We ran PBEsol+DMFT on the MnFeAs(110) surface [F-43m, No. 216] (thickness t = 5.7 Å) and found that its largest lasting moment of a d shell in the paramagnet is 3.257 μB and its largest instantaneous moment of a d shell is 3.478 μB.

We ran DFT-PBEsol on Ti<sub>2</sub>CrCN<sub>2</sub> [Immm, No. 71] and found that its density of states within about 0.2 eV of the Fermi level is 0.441 states/eV per atom, its spin polarisation near the Fermi level is 15.56 %, its shear modulus (Hill average) is 183.9 GPa, its Young's modulus (Hill average) is 449.8 GPa, its largest spin moment on one atom is 1.789 μB and its Poisson's ratio (Hill average) is 0.223.

When the Pb<sub>In</sub> defect in SrNi<sub>4</sub>In<sub>2</sub> [I4/mcm, No. 140] (on 1 of 8 sublattice sites) is calculated with SCAN+rVV10 (remark: doubtful: it includes the strain energy of another functional's geometry), the substitution energy is 0.40 eV.

When Sc4SbTeS3 [Cm] is calculated with DFT (r2SCAN), the volume is 22.9 Å³ per atom.

When the TiCuAl(11-20) surface [P-6m2, No. 187] (thickness t = 8.4 Å) is calculated with DFT (LDA) (remark: doubtful: it includes the strain energy of another functional's geometry), the surface energy is 2.11 J/m².

Experimentally, Ba2IrO4 (I4/mmm) has a band gap of 0.11 eV (film, 295 K, optical absorption edge). When the (001) surface of Ba2IrO4 [I4/mmm] (13.2 Å film) is calculated with DFT (r2SCAN), the calculated band gap is 0.00 eV.

We ran HSE03 on the V<sub>Mo</sub><sup>0</sup> defect in Mo<sub>4</sub>Cr [I4/m, No. 87] (supercell of 25 atoms) and found that its density of states within about 0.4 eV of the Fermi level is 0.547 states/eV per atom.

When the (10-10) surface of Y2Fe3Al [P63/mmc] (13.4 Å film) is calculated with DFT (LDA) (remark: doubtful: it includes the strain energy of another functional's geometry), the surface energy is 1.83 J/m².

We ran DFT-PBEsol on the Al<sub>B</sub> defect in Mo<sub>2</sub>FeB<sub>2</sub> (molybdenum iron boride) [P4/mbm, No. 127] (on 1 of 12 sublattice sites) and found that its substitution energy is 2.74 eV.

When the Co<sub>2</sub>TlSe<sub>2</sub>(101) surface [I4/mmm, No. 139] (thickness t = 10.9 Å) is calculated with BEEF-vdW, the net magnetic moment is 0.00 μB per atom.

We ran OFR2 on Mn<sub>2</sub>FeCo [Pmm2, No. 25] and found that its density of states within about 0.4 eV of the Fermi level is 1.208 states/eV per atom.

When the (101) surface of YGeS [P4/nmm] (13.7 Å film) is calculated with DFT-PBEsol, the surface energy is 0.95 J/m².

When WTiO<sub>4</sub> [I4<sub>1</sub>md, No. 109] is calculated with hybrid DFT (HSE06), the calculated band gap is 0.00 eV.

We ran SevenNet-0+D3(BJ) (machine-learned potential) on ordered Mg<sub>0.2</sub>Hg<sub>0.8</sub>Se<sub>0.6</sub>S<sub>0.2</sub>Te<sub>0.2</sub> [C222<sub>1</sub>, No. 20] and found that its formation energy is -0.39 eV per atom.

When a (110) film of SrZrPt<sub>2</sub> (ca. 10 Å thick, in the ordered crystal's own setting, outermost Sr sites occupied by La) is calculated with DFT-PBEsol, the mean distance to the nearest neighbour is 2.788 Å, the height between the outermost atoms is 7.473 Å and the distance from a replaced site to the nearest atom of the rest of the film is 3.235 Å.

We ran DFT-PBEsol on the ordered Ba<sub>0.5</sub>Sr<sub>0.5</sub>Te(110) surface [P4/mmm, No. 123] (thickness t = 10.2 Å) and found that its ionization potential is 4.32 eV.

We ran DFT (r2SCAN) on Te substituting for Sb (site 3 of 3) in Ga6PAs2Sb3 [P1] (1 in 6) (remark: doubtful) and found that its substitution energy is 0.14 eV.

When a neutral Nb-on-Zr antisite in Hf2ZrNbN4 [Pmm2] (32-atom cell) is calculated with hybrid DFT (HSE06), the density of states within about 0.4 eV of the Fermi level is 0.265 states/eV per atom.

When the (010) surface of Ba3Zn2P4 [C2/m] (4.3 Å film) is calculated with r2SCAN+D3(BJ)-ATM, the electron affinity is 1.76 eV.

We ran MS-B86bl on the Cd<sub>Mg</sub> defect in Ba<sub>3</sub>Mg<sub>2</sub>Al<sub>7</sub> [C2/m, No. 12] (on 1 of 6 sublattice sites) (remark: doubtful: it includes the strain energy of another functional's geometry) and found that its substitution energy is -0.20 eV.

We ran DFT (r2SCAN) on the ordered RuGe<sub>0.25</sub>Si<sub>0.75</sub>(110) surface [P4/mmm, No. 123] (thickness t = 4.1 Å) and found that its density of states within about 0.2 eV of the Fermi level is 0.657 states/eV per atom.

When Cd4Sn2SeS7 [Pm] is calculated with optPBE-vdW (remark: doubtful: it includes the strain energy of another functional's geometry), the energy of mixing from Cd2SnSe4 and Cd2SnS4 in the I-42m structure is 1.389 meV/atom.

When the B<sub>5</sub>PAs<sub>3</sub>Sb(11-20) surface [R3m, No. 160] (thickness t = 6.8 Å) is calculated with r2SCAN+D3(BJ)-ATM, the ionization potential is 5.38 eV.

When CoCu<sub>2</sub> [P2/m, No. 10] is calculated with hybrid DFT (HSE06), the density of states within about 0.2 eV of the Fermi level is 0.219 states/eV per atom, the spin polarisation near the Fermi level is -7.22 % and the largest spin moment on one atom is 2.216 μB.